Computed values

According to AM05, Ge3SeTe2 (Immm) has an average volume per atom of 25.2 Å^3/atom.
At the DFT (PBEsol) level, MgHg2Zn2Te5 (Imm2) shows an average volume per atom of 31.6 Å^3/atom.
According to MACE-MPA-0 (machine-learned potential), La6In2N (Fm-3m) has an average volume per atom of 29.7 Å^3/atom.
At the hybrid DFT (HSE06) level, PbCl2-type CdF2 (+1% (010) biaxial strain) shows an average volume per atom of 12.6 Å^3/atom. Experiment gives unstrained CdF2 (Fm-3m) a volume of 13.03 Å³/atom (diffraction).
At the PET-MAD-S 1.6 (machine-learned potential) level, Sb2AsTe (R-3m) shows an average volume per atom of 27.8 Å^3/atom.
According to DFT (r2SCAN), Fe6Pt5Ni (Immm) (+2% (100) biaxial strain) has an average volume per atom of 13.7 Å^3/atom.
At the DFT (PBEsol) level, Y4Ag2ZnGa (R-3m) shows an average volume per atom of 22.6 Å^3/atom.
According to DFT (PBEsol), Si (Pm-3m) (+0.75% biaxial strain in the (001) plane) (remark: doubtful: the k-mesh, or the interpolation on it, may be too coarse) has an average volume per atom of 16.2 Å^3/atom. As measured, unstrained Si (Fd-3m) has a volume of 20.02 Å³/atom (300 K, diffraction).
According to r2SCAN+rVV10, HCl (Pnma) (1.5 GPa) has an average volume per atom of 15.7 Å^3/atom. As measured, HCl (Cmc21) at ambient pressure has a volume of 19.77 Å³/atom (diffraction).
At the HSE06+D3(BJ) level, C3H6N2S (P2_1/c) (2 GPa) (remark: doubtful: the cell isn't fully relaxed) shows an average volume per atom of 8.4 Å^3/atom. As measured, C3H6N2S (P21/c) at ambient pressure has a volume of 9.55 Å³/atom (120 K, diffraction).
According to PET-OMat-S (machine-learned potential), Ga5NAs3P (R3m) has an average volume per atom of 20.7 Å^3/atom.
At the DFT (PBEsol) level, Ti3Co13 (P-6m2) (4 GPa) shows an average volume per atom of 10.8 Å^3/atom.
According to DFT (PBEsol), cubic BaTiO3 (Pm-3m) (at 16 GPa) has an average volume per atom of 11.7 Å^3/atom. In the lab, BaTiO3 (Pm-3m) at ambient pressure shows a volume of 12.89 Å³/atom (diffraction).
According to hybrid DFT (HSE06), Hf6AlGa2N3 (C2/m) has an average volume per atom of 15.5 Å^3/atom.
At the DFT (PBEsol) level, B2 TaRu (Pm-3m) (1.5 GPa) shows an average volume per atom of 15.4 Å^3/atom. As measured, TaRu (Pm-3m) at ambient pressure has a volume of 16.19 Å³/atom (diffraction).
According to EAM (force field), FePd4Ni4 (I4/mmm) (+1.5% biaxial strain in the (110) plane) has an average volume per atom of 13.0 Å^3/atom.
At the HSE03 level, LaYFe2CSi2 (Cm) (-2.4% uniaxial strain along [010]) shows an average volume per atom of 16.1 Å^3/atom.
At the MACE-MPA-0 (machine-learned potential) level, CrGaF6 (P3) shows an average volume per atom of 12.8 Å^3/atom.
At the DFT (PBEsol) level, Rh3Ni (R-3m) shows an average volume per atom of 12.8 Å^3/atom.
At the revTPSS level, InGaMgO4 (R3m) shows an average volume per atom of 11.9 Å^3/atom.
According to DFT (r2SCAN), TaNb3N4 (C2/m) has an average volume per atom of 10.7 Å^3/atom.
At the r2SCAN+D3(BJ) level, ZrMo2O8 (P-3m1) (+2% [1-100] uniaxial strain) (remark: doubtful: it relaxed to a cell whose proportions differ from the given one's by over 8%) shows an average volume per atom of 15.3 Å^3/atom. In the lab, unstrained ZrMo2O8 (C2/c) shows a volume of 13.00 Å³/atom (diffraction).
At the hybrid DFT (HSE06) level, kesterite CdCu2GeSe4 shows an average volume per atom of 23.5 Å^3/atom.
At the PET-OMAD-S (machine-learned potential) level, Hg2GeSiAs4 (C2) shows an average volume per atom of 24.5 Å^3/atom.
At the HSE06+D3(BJ) level, C4H10N2Se4 (P21/c) shows an average volume per atom of 11.7 Å^3/atom.
At the DFT (r2SCAN) level, Ir7Pt (Fmm2) (-1.5% uniaxial strain along [001]) shows an average volume per atom of 14.4 Å^3/atom.
According to SOGGA, CeCu3B2 (P6/mmm) has an average volume per atom of 11.8 Å^3/atom.
According to MACE-MPA-0 (machine-learned potential), Hg2SeTe (I-42m) has an average volume per atom of 34.0 Å^3/atom.
At the DFT (r2SCAN) level, BaAl2SnO6 (P4/mmm) shows an average volume per atom of 10.7 Å^3/atom.
At the DFT (PBEsol) level, Ta2TiSi2C5 (P3m1) (15 GPa) shows an average volume per atom of 11.5 Å^3/atom.
At the HISS level, Nb11W (Immm) shows an average volume per atom of 17.7 Å^3/atom.
According to DFT (r2SCAN), Co2TaSi2 (I4/mmm) (+1.2% (100) biaxial strain) has an average volume per atom of 12.6 Å^3/atom.